Calculated properties

| formula | symmetry | experiment | theory | average volume per atom [Å³ per atom] |
|---|---|---|---|---|
| cubic CdSe | F-43m | CdSe (P63mc): volume = 28.05 Å³/atom (diffraction) | DFT-PBEsol | 28.2 |